Simulation summary

We ran HSE06+D3(BJ) on C2H6O6 (P21/c) and found that its calculated smallest direct gap is 5.464 eV. When Ba2BiTaO6 (C2/m) (uniaxially strained by -4.5% along [010]) is calculated with r²SCAN, the calculated smallest direct gap is 2.580 eV. When Ba2BiTaO6 (R-3) is measured, the band gap is 3.2 eV (film, 40 nm, optical absorption). We ran LDA on C8H8BrNO2 (P21) and found that its calculated smallest direct gap is 2.535 eV. We ran HSE06 on Pb3Te2Br2 (C2/m) (-0.75% biaxial strain in the (001) plane) and found that its calculated smallest direct gap is 1.641 eV and its median energy of the optical transitions is 3.543 eV.